With MACE-MPA-0 (machine-learned potential), we obtain for Hf4N4W (I4/m, No. 87) (biaxial ε∥ = +1.2%, (100) plane) an average volume per atom of 13 A^3/atom.
With vdW-DF-cx, we obtain for PtS8Ti3 (P-3m1, No. 164) (keeping the Hf3PtS8 lattice) a calculated band-gap energy of 0.4 eV.
Calculations on MoNi3 (P63/mmc, No. 194) with DFT (PBEsol) yield a polycrystalline transverse sound velocity of 3.228 km/s and a Debye temperature derived from elastic moduli of 477.4 K.
Calculations on Cu3GaS6 (Cmmm) with MS-B86bl (remark: doubtful: it relaxed to a cell whose proportions differ from the given one's by over 8%) yield an average volume per atom of 18 A^3/atom.
Calculations on ordered Ba0.5Sr0.5O2 (C2/m, No. 12) (under 12 GPa) with TASK yield an electron effective mass of 0.55 m0.
With r2SCAN meta-GGA, we obtain for Zr2C (P-3m1) a N(E) within ~0.2 eV of EF of 0.608 states/eV per atom and a mean Fermi speed of 3.267 10⁵ m/s.
Calculations on Bi2MgO6 (P-31m, No. 162) with MACE-MPA-0 (machine-learned potential) yield a ΔHf of -1.3 eV atom⁻¹.
With OFR2, we obtain for UCuP2 (I4/mmm) a N(E) within ~0.2 eV of EF of 1.019 states/eV per atom, a spin polarization near the Fermi level of 63.70 % and a largest local magnetic moment (spin contribution) of 1.662 μB.
Calculations on double perovskite La2LiNbO6 (+0.5% [001] uniaxial strain) with PET-MAD-S 1.6+D3(BJ) (machine-learned potential) yield an average volume per atom of 13 A^3/atom.
Calculations on Al3Pt3Ti2 (R-3m, No. 166) with DFT (PBEsol) yield a polycrystalline shear modulus in the Voigt-Reuss-Hill approximation of 82.22 GPa, an aggregate Young's modulus Y (VRH) of 212.1 GPa, an elastic constant C11 of 308.7 GPa, an elastic constant C12 of 108.8 GPa, an elastic constant C13 of 100.0 GPa and an elastic constant C33 of 281.0 GPa.
Calculations on ZrTa3Pt2Ge4 (P-1) with PET-OMAD-S (machine-learned potential) yield an incompressibility of 171 GPa.
With HSE06+D3, we obtain for CO2 (Pbcn, No. 60) an electron effective mass of 0.71 m0.
Calculations on C12H10Cl2ZnN2O4 (P-1, No. 2) (+1.5% [100] uniaxial strain) with r²SCAN+D3(BJ) (remark: doubtful) yield a directionally averaged hole effective mass (harmonic mean) of 1.681 m0.
With r2SCAN meta-GGA, we obtain for Sr2Mg2SiSn (P21/m) a ΔHf of -0.6 eV atom⁻¹.
With r2SCAN meta-GGA, we obtain for ordered Hf2.5Zr0.5C (C2, No. 5) an average volume per atom of 18 A^3/atom.
Calculations on Ag5Al2 (I4/mmm, No. 139) (under 2.5 GPa) with r2SCAN meta-GGA yield an average volume per atom of 16 A^3/atom.
With HSE06 hybrid DFT, we obtain for CoCuRhW (F-43m, No. 216) (keeping the NbRhCoCu lattice) a calculated band-gap energy of 0.0 eV.
Calculations on RhTa (Pmma, No. 51) with optB86b-vdW yield a N(E) within ~0.4 eV of EF of 0.826 states/eV per atom.
In experiments on AsIn (F-43m), the volume is 27.79 Å³/atom (diffraction). Calculations on rock-salt AsIn with PET-OMAD-S (machine-learned potential) yield an average volume per atom of 23 A^3/atom.
Calculations on RuS4Sr2 (I4/mmm, No. 139) with MACE-MPA-0 (machine-learned potential) yield an average volume per atom of 24 A^3/atom.
Calculations on SrBa3Ti4O12 (Amm2) (on the lattice of SrPb3Ti4O12) with r2SCAN meta-GGA yield a mean nearest-neighbor separation of 2.069 Å and an average Ba-site bond length (first coordination sphere) of 2.770 Å.
Calculations on Al5Fe4Pt (P4/mmm, No. 123) with DFT (PBEsol) yield a calculated band-gap energy of 0.0 eV.
Calculations on Co3Mo3Ru2 (Pmm2, No. 25) with HSE06 hybrid DFT (remark: doubtful) yield a N(E) within ~0.2 eV of EF of 0.462 states/eV per atom.
With sX-LDA, we obtain for Br (Cmce, No. 64) a calculated band-gap energy of 1.9 eV.